Computed values

## Zn2CdHgSe4 [I-42m]
rev-vdW-DF2 results
computed energy gap: 0.2 eV

## IrAl5 [Pmmm]
r2SCAN meta-GGA results
remark: without LO-TO splitting
maximum zone-center phonon frequency (no LO-TO splitting): 411 cm^-1

## Al3PAs2 [Imm2], at 8 GPa
MN12-SX results
computed energy gap: 2.1 eV

## VNbMoP3 [R3], +1.6% biaxial strain in the (0001) plane
DFT (PBEsol) results
remark: without LO-TO splitting
maximum zone-center phonon frequency (no LO-TO splitting): 415 cm^-1

## KInH2F4 [I422]
r2SCAN meta-GGA results
V/N: 14 Å³/atom

## germanium disulphide [P3_121]
B1WC results
V/N: 22 Å³/atom
lab value: GeS2 (I-42d): volume 22.88 Å³/atom (diffraction)

## SrCuP [F-43m]
DFT (PBEsol) results
harmonic mean of the directional hole effective masses: 0.269 m₀

## sodium hexafluorotantalate [P4_2/mcm]
r2SCAN meta-GGA results
remark: doubtful
m_e*: 6.38 m₀

## scandium orthoniobate [C2/m], +2.4% biaxial strain in the (001) plane, other dimensions held
r2SCAN+D3(BJ)-ATM results
strain energy per atom: 19.28 meV per atom
mean biaxial stress (tension positive): 8.825 GPa

## yttrium orthotantalate [Cmc2_1]
SevenNet-l3i5 (machine-learned potential) results
V/N: 14 Å³/atom
lab value: YTaO4 (P2/c): volume 12.21 Å³/atom (diffraction)

## RbMg4As3 [P4/mmm]
TASK results
harmonic mean of the directional hole effective masses: 0.808 m₀

## Na4Mg2Zn2Sb3As [Fmm2]
r2SCAN+D3(BJ) results
remark: doubtful: it includes the strain energy of another functional's geometry
ΔE_mix vs. P-4m2 Na2MgZnAs2 and P-4m2 Na2MgZnSb2: 9.634 meV per atom